Computed values

fluorite-type Al2Cu was studied in PBE, where its volume equals 16.2 Å^3/atom. In the lab, Al2Cu (I4/mcm) shows a volume of 14.96 Å³/atom (diffraction).

SrAl2ZrO6 (No. 123) (external pressure of 3 GPa) was studied in PBEsol, where its volume equals 9.8 Å^3/atom.